First-principles data

- Cd2GeTe4 [P-42m], (100) surface: r2SCAN+rVV10 surface energy 0.42 J/m²
- Bi3Gd3Ca2TeO13 [C2/m]: DFT-HSE06 theoretical band gap 2.29 eV
- MgCuLiSiSe4 [I-4]: r2SCAN+rVV10 net magnetic moment 0.00 μB per atom
- BaCa4Te5 [C2/m]: r2SCAN+rVV10 shear modulus 24 GPa, Young's modulus 61 GPa
- PtMo4Ti3B8 [Pmmm]: a learned potential, on a structure that the potential relaxed and DFT didn't volume by a learned potential, on a structure that it relaxed and DFT didn't 10.17 Å³ per atom, formation energy by a learned potential, on a structure that it relaxed and DFT didn't -0.731 eV per atom, energy above rivals by a learned potential, on a structure that it relaxed and DFT didn't 34 meV per atom
- Cs2Ga2Te5 [C2/c]: r2SCAN+rVV10 net magnetic moment 0.00 μB per atom
- Cu2SiSe3 [P1], interstitial H: the study of a defect (r2SCAN, against HSE06's band edges) defect's formation energy in mid-gap, under the growth that favours it 1.43 eV
- Ti4In2N3 [R-3m]: DFT (LDA) shear modulus 97 GPa, Young's modulus 247 GPa
- Mg5Sc [P3m1]: DFT-r2SCAN formation energy 0.00 eV per atom
- Au3Ba10I17 [P21/m]: DFT-HSE06 theoretical band gap 2.10 eV
- Fe2AlC [P63/mmc]: DFT-r2SCAN density 5.95 g/cm³, cohesive energy 5.09 eV/atom, states at Fermi level 0.314 per eV per atom
- Li2Hf6Os5Cu2Sb6 [C2], (111) surface: DFT-r2SCAN (remark: may be polar) surface energy 1.59 J/m²
- In13Cd2Ag3Ni6 [Amm2]: DFT-r2SCAN bulk modulus 88 GPa
- ordered Hg0.25Cd0.5Zn0.25O [I-4]: DFT-HSE06 theoretical band gap 0.63 eV
- GdBiV5O14(PO4) [P1]: DFT-r2SCAN (remark: the magnetic order is undecided) largest atomic moment 6.88 μB, magnetisation 0.22 T, lead of parallel spins over the best other order 0.0 meV per magnetic atom
- MgSiSb2 [I-42d]: DD-RSH-CAM with spin-orbit coupling theoretical excess of the least direct gap over the band gap by DD-RSH-CAM 0.03 eV
- MnP-type palladium monogermanide: DFT-r2SCAN density 9.21 g/cm³, energy above competing phases -27 meV/atom, cohesive energy 4.41 eV/atom, states at Fermi level 0.25 per eV per atom
- delafossite LaCuO2 [R-3m]: DFT-HSE06 theoretical least direct gap 3.94 eV, theoretical band gap with spin-orbit coupling 3.85 eV
- TiCaLi2O4 [Pnma]: DFT-r2SCAN volume 11.7 Å³ per atom
- ordered CaHg0.5Cd0.5Mo2O8 [P-4]: r2SCAN+rVV10 density 5.66 g/cm³, energy above competing phases 7 meV/atom, cohesive energy 5.44 eV/atom
- fayalite (ferrous orthosilicate): DFT-HSE06 volume 11.0 Å³ per atom [experimental value: volume = 10.97 Å³/atom (293 K, diffraction)]
- Be24Zn7GeTe32 [P-43m]: r2SCANh volume 24.2 Å³ per atom
- Rh3Te8 [R-3], (02-21) facet: r2SCAN+rVV10 surface energy 0.79 J/m²
- Ti15HgO32 [P-1]: r2SCANh volume 10.6 Å³ per atom
- TiZr2N4 [Fd-3m]: DFT-r2SCAN net magnetic moment 0.00 μB per atom
- WCrO4 [P21/c], (110) facet: r2SCAN+U surface energy 1.25 J/m²
- Li2Sc3Zr5N9 [P2/m], (001) surface: DFT-r2SCAN work function 2.07 eV
- Ti5Sc3BiO16 [C2/m]: DFT-r2SCAN theoretical band gap 1.57 eV
- AlCrO3 [R-3], start: r²SCAN: spin-polarised G₀W₀@r2SCAN margin from the conduction edge up to the lowest empty d level by G0W0 from r2SCAN 0.00 eV
- Sn3Ni4Sb9 [Cm]: DFT-r2SCAN net magnetic moment 0.00 μB per atom
- Be2Ge3As2Te [P-4m2]: an optimally tuned hybrid (PBE-based) tuned share of exact exchange at short range 28.7 %, spread of the Wannier function that it's tuned on 1.84 Å²
- Fe2Mn2BSb2 [I4/m]: DFT-r2SCAN bulk modulus 86 GPa